DFT results

formula	space group	case	experimental value	functional	remark	result
CoAg2Al2	R-3m, No. 166	magnetic moments reversed on every other (0001) plane	-	PBE	-	lattice constant a 2.864 Å; lattice constant c 32.20 Å; density 7.161 g/cm³; mean distance to the nearest neighbour 2.608 Å
CdMnO2	R3m, No. 160	-	-	MACE-MPA-0 (machine-learned potential)	not the ground state	shear modulus (Hill average) 17.56 GPa; Young's modulus (Hill average) 49.51 GPa; elastic constant C11 130.4 GPa; elastic constant C12 74.94 GPa; elastic constant C13 67.55 GPa; elastic constant C33 141.0 GPa
As2AlB3N6	P3m1, No. 156	-	-	LDA	-	density of states within about 0.4 eV of the Fermi level 0.189 states/eV per atom
HfPt2CoSi4	Pm, No. 6	constrained to the TiPt2CoSi4 lattice	-	PBE	-	mean distance to the nearest neighbour 2.411 Å; mean distance from the Hf site to its 10 nearest neighbours 2.701 Å
MoTe4Br	P-1, No. 2	-	-	PBE+D3(BJ)	doubtful	electron effective mass 0.39 electron masses
PbZnSSe	P4/mmm, No. 123	-	-	r2SCAN	-	density of states within about 0.2 eV of the Fermi level 0.172 states/eV per atom; mean Fermi velocity 7.761 10⁵ m/s
Co2NiSi6	P-3m1, No. 164	-	-	PBE	-	calculated band gap 0.00 eV
ordered AlTe0.5Se0.5	R3m, No. 160	-	-	LDA (VWN)	-	hole mass (harmonic mean over directions) 0.312 m_e
ordered GeS0.75Se0.25	R-3m, No. 166	-	-	PBEsol	-	volume 19.6 Å³ per atom
NaLaPI	P4/mmm, No. 123	-	-	PBEsol	-	calculated smallest direct gap 0.261 eV
Cs2TlInF6	Fm-3m, No. 225	-	-	PBE	-	calculated band gap 3.99 eV
Ta2ZrC3	Immm, No. 71	-	-	PET-OMAD-S (machine-learned potential)	-	volume 11.4 Å³ per atom
rutile (titanium(IV) oxide)	-	-	volume = 10.41 Å³/atom (diffraction)	r2SCAN	-	volume 10.4 Å³ per atom
NaGa4	I4/mmm, No. 139	-0.5% [001] uniaxial strain	unstrained NaGa4 (I4/mmm): volume = 19.96 Å³/atom (diffraction)	PET-OMat-S (machine-learned potential)	-	volume 20.8 Å³ per atom
Ga2AlBN4	Cm, No. 8	P = 6 GPa	-	vdW-DF-cx	-	electron effective mass 0.29 electron masses
Mg5Pb	R32	-	-	LDA	-	volume 22.5 Å³ per atom
Cu3Te2	P4mm, No. 99	-	-	rSCAN	-	density of states within about 0.2 eV of the Fermi level 0.398 states/eV per atom
Gd2CuGe2O8	Cm, No. 8	-	-	PBE+U	-	lattice constant a 9.726 Å; lattice constant b 15.25 Å; lattice constant c 5.203 Å; β of the conventional cell 120.2 °
Sr2SbNbO6	Pmm2, No. 25	-	-	MACE-MPA-0 (machine-learned potential)	doubtful: it relaxed to a cell whose proportions differ from the given one's by over 8%; without LO-TO splitting	highest zone-center phonon 716 cm⁻¹
BaSnF4	P4/nmm	-	-	PET-OMat-S+D3(BJ) (machine-learned potential)	-	volume 17.5 Å³ per atom
La2BiNiO6	P4/mmm, No. 123	-	-	MACE-MPA-0 (machine-learned potential)	-	lowest optical phonon at the zone centre (negative if imaginary) -243.2 cm⁻¹
YAl3B2N6	Cm, No. 8	-	-	LDA	doubtful: it includes the strain energy of another functional's geometry	formation energy -1.17 eV per atom
Ru4PdNi3Si4	Pm, No. 6	+1% [010] uniaxial strain	-	LAK	-	density of states within about 0.4 eV of the Fermi level 0.647 states/eV per atom
HgGa2S4 (mercury gallium sulfide)	Ama2, No. 40	+1.2% biaxial strain parallel to (001)	unstrained HgGa2S4 (I-4): volume = 22.21 Å³/atom (diffraction)	PET-OMAD-S (machine-learned potential)	-	volume 22.6 Å³ per atom
super-tetragonal bismuth iron oxide	-	-0.8% biaxial strain parallel to (001)	unstrained BiFeO3 (R3c): ordered moment = 3.8 μB (for Fe, approximate)	vdW-DF	-	largest spin moment on one atom 3.703 μB
rhombohedral bismuth triselenide	-	+3% biaxial strain parallel to (0001)	unstrained Bi2Se3 (R-3m): volume = 28.38 Å³/atom (diffraction)	PET-OMat-S+D3(BJ) (machine-learned potential)	-	volume 29.0 Å³ per atom
AgInSeS	I212121	-	-	LAK	-	hole mass (harmonic mean over directions) 0.408 m_e
Ga6AsSb5	Cm	-0.5% biaxial strain in the (001) plane	-	PBEsol	-	volume 27.3 Å³ per atom
Co5Cu	P-6m2, No. 187	+3% biaxial strain parallel to (0001)	-	PBE	-	density of states within about 0.2 eV of the Fermi level 0.892 states/eV per atom; spin polarisation near the Fermi level -63.20 %; largest spin moment on one atom 1.639 μB; energy relative to the unstrained cell 23.04 meV/atom; mean in-plane stress, positive in tension 10.55 GPa
FeOCl (iron(III) oxychloride)	-	freestanding sheet	-	PBE	not the ground state	work function 6.44 eV
ordered GaSe0.75S0.25	P3m1, No. 156	-	-	r2SCAN+D3(BJ)	-	hole mass (harmonic mean over directions) 0.368 m_e
CuSnO2	P4mm, No. 99	-	-	rev-vdW-DF2	-	mean Fermi velocity 3.447 10⁵ m/s